{"compound": "LiAu7O4", "space_group": "C2/m", "method": "r2SCAN meta-GGA", "theoretical smallest direct gap [eV]": 0.717}
{"compound": "Fe3In2", "space_group": "No. 166", "system": "under biaxial strain of +1% in the (0001) plane, other dimensions fixed", "method": "DFT (PBEsol)", "net magnetic moment [μB per atom]": 1.19}
{"compound": "NiAs-type NiTe", "space_group": "P63/mmc", "method": "DFT (PBEsol)", "volume [Å³ per atom]": 17.7, "experiment": "volume = 18.45 Å³/atom (diffraction)"}
{"compound": "Nb4C3Si", "space_group": "No. 194", "system": "-3% [0001] uniaxial strain", "method": "SevenNet-0 (machine-learned potential)", "volume [Å³ per atom]": 12.7}
{"compound": "β-LiAl", "space_group": "Fd-3m", "system": "+1.5% biaxial strain in the (001) plane", "method": "DFT-LDA", "theoretical band gap [eV]": 0.00, "experiment": "unstrained LiAl (NaTl type, Fd-3m): band gap = 0 eV (metallic, no gap)"}
{"compound": "B1 TaC", "method": "DFT (PBE)", "density of states within about 0.2 eV of the Fermi level [states/eV per atom]": 0.314, "mean Fermi velocity [10⁵ m/s]": 9.615}
{"compound": "YSc2Al2N5", "space_group": "R3m", "method": "r2SCAN meta-GGA", "hole mass (harmonic mean over directions) [m_e]": 0.425}
{"compound": "Li2Fe3TeO8", "space_group": "No. 186", "system": "(0001) in-plane biaxial strain of +1.5%", "method": "MACE-MPA-0 (machine-learned potential)", "volume [Å³ per atom]": 11.4}
{"compound": "Co2Ir", "space_group": "No. 139", "system": "under an applied pressure of 5 GPa", "method": "DFT (PBE)", "net magnetic moment [μB per atom]": 0.00}
{"compound": "Bi2Se3", "system": "sheet", "method": "DFT (PBE)", "theoretical band gap [eV]": 0.85}
{"compound": "C15 HfZn2", "method": "PET-MAD-S 1.6 (machine-learned potential)", "formation energy [eV per atom]": -0.27}
{"compound": "WMo2S6", "space_group": "No. 156", "method": "PET-OMAD-S+D3(BJ) (machine-learned potential)", "volume [Å³ per atom]": 16.3}
{"compound": "cubic perovskite KNbO3", "method": "SCAN", "volume [Å³ per atom]": 12.6, "experiment": "KNbO3 (P4mm): volume = 12.98 Å³/atom (diffraction)"}
{"compound": "Ge3N4", "space_group": "P31c", "method": "DFT (PBEsol)", "lowest optical phonon at the zone centre (negative if imaginary) [cm⁻¹]": 111.3, "mean electronic relative permittivity": 5.193, "long-wavelength refractive index (mean over directions)": 2.279, "birefringence (extraordinary less ordinary index)": -0.011, "experiment": "Ge3N4 (Fd-3m): refractive index = 2.4 (Brillouin scattering combined with laser ultrasonics)"}
{"compound": "SnC2SiO8", "space_group": "No. 71", "method": "DFT (PBEsol)", "remark": "doubtful", "density of states within about 0.4 eV of the Fermi level [states/eV per atom]": 0.296}
{"compound": "BaLi2", "space_group": "No. 191", "method": "PET-OMat-S (machine-learned potential)", "volume [Å³ per atom]": 37.6}
{"compound": "trigonal PtBi2", "space_group": "No. 157", "method": "LAK", "theoretical band gap [eV]": 0.00, "experiment": "band gap = 0 eV (trigonal layered, metallic, no gap)"}
{"compound": "NbMoN2", "space_group": "No. 166", "method": "DFT (PBE)", "density of states within about 0.2 eV of the Fermi level [states/eV per atom]": 0.639, "mean Fermi velocity [10⁵ m/s]": 5.617}
{"compound": "FeCrSiGe", "space_group": "No. 4", "method": "DFT (PBEsol)", "shortest distance from Si to its first shell of neighbours [Å]": 2.255, "longest distance from Si to its first shell of neighbours [Å]": 2.597}
{"compound": "rock-salt HfN", "space_group": "Fm-3m", "method": "SCAN", "density of states within about 0.2 eV of the Fermi level [states/eV per atom]": 0.291, "mean Fermi velocity [10⁵ m/s]": 11.30}
{"compound": "Na6SbBi", "space_group": "P-6m2", "method": "DFT (PBEsol)", "volume [Å³ per atom]": 29.6}
{"compound": "CaFeH3", "space_group": "Pm-3m", "method": "r2SCAN meta-GGA", "largest spin moment on one atom [μB]": 1.111}
{"compound": "Ga2In3BN6", "space_group": "Cm", "method": "PET-OMat-S (machine-learned potential)", "formation energy [eV per atom]": -0.12}
{"compound": "Hf2ZrN2", "space_group": "No. 166", "system": "under biaxial strain of +2.4% in the (10-10) plane, other dimensions fixed", "method": "PET-OMAD-S (machine-learned potential)", "energy relative to the unstrained cell [meV/atom]": 22.05, "mean in-plane stress, positive in tension [GPa]": 10.02}
{"compound": "ordered Hf0.75Zr0.25O2", "space_group": "No. 25", "system": "(100) in-plane biaxial strain of +1.6%", "method": "DFT (PBEsol)", "mean electron effective mass [electron masses]": 1.16}
{"compound": "vacancy-ordered double perovskite Cs2SnBr6", "method": "r2SCAN meta-GGA", "formation energy [eV per atom]": -1.57}
{"compound": "YScGa6N8", "space_group": "No. 12", "method": "r2SCAN meta-GGA", "lattice constant a [Å]": 9.478, "lattice constant b [Å]": 4.493, "lattice constant c [Å]": 8.942, "density [g/cm³]": 6.561, "mean distance to the nearest neighbour [Å]": 2.050, "β of the conventional cell [°]": 118.0}
{"compound": "MgCd2HgS4", "space_group": "P1", "system": "P1 order with 56% unlike pairs", "method": "DFT (PBEsol)", "density [g/cm³]": 4.919, "mean distance to the nearest neighbour [Å]": 2.489, "lattice constant a [Å]": 7.842, "lattice constant b [Å]": 8.222, "lattice constant c [Å]": 9.754}
{"compound": "Ga2AlP3", "space_group": "No. 156", "method": "DFT (PBEsol)", "density [g/cm³]": 3.549, "mean distance to the nearest neighbour [Å]": 2.357, "lattice constant a [Å]": 3.842, "lattice constant c [Å]": 18.98, "mean distance from the P site to its 4 nearest neighbours [Å]": 2.360}
{"compound": "ordered Mg0.5Zn0.5O", "space_group": "No. 166", "system": "under biaxial strain of -4.5% in the (0001) plane, other dimensions fixed", "method": "MACE-MPA-0 (machine-learned potential)", "energy relative to the unstrained cell [meV/atom]": 53.13, "mean in-plane stress, positive in tension [GPa]": -20.80}
{"compound": "GaP", "space_group": "No. 186", "system": "in the unit cell of InP", "method": "GFN1-xTB (tight binding)", "elastic constant C44 [GPa]": 25.53, "Poisson's ratio (Hill average)": 0.135, "longitudinal speed of sound in a polycrystal [km/s]": 4.625, "transverse speed of sound in a polycrystal [km/s]": 3.003, "elastic Debye temperature [K]": 328.1, "experiment": "unstrained GaP (F-43m): Poisson's ratio = 0.31 (single crystal), longitudinal speed of sound = 6.33 km/s, transverse speed of sound = 3.75 km/s; unstrained GaP (cubic, F-43m): Debye temperature = 445 K (300 K)"}
{"compound": "WSeTe", "system": "2D sheet", "method": "DFT-LDA", "remark": "doubtful", "ionization potential [eV]": 4.88}